rock-salt SnS
functional: r2SCAN
average volume per atom: 25 Å^3/atom
experimental value: volume = 24.39 Å³/atom (diffraction)

Pt₂Ta₃ (Fmmm, No. 69)
functional: PET-OMat-S (machine-learned potential)
average volume per atom: 17 Å^3/atom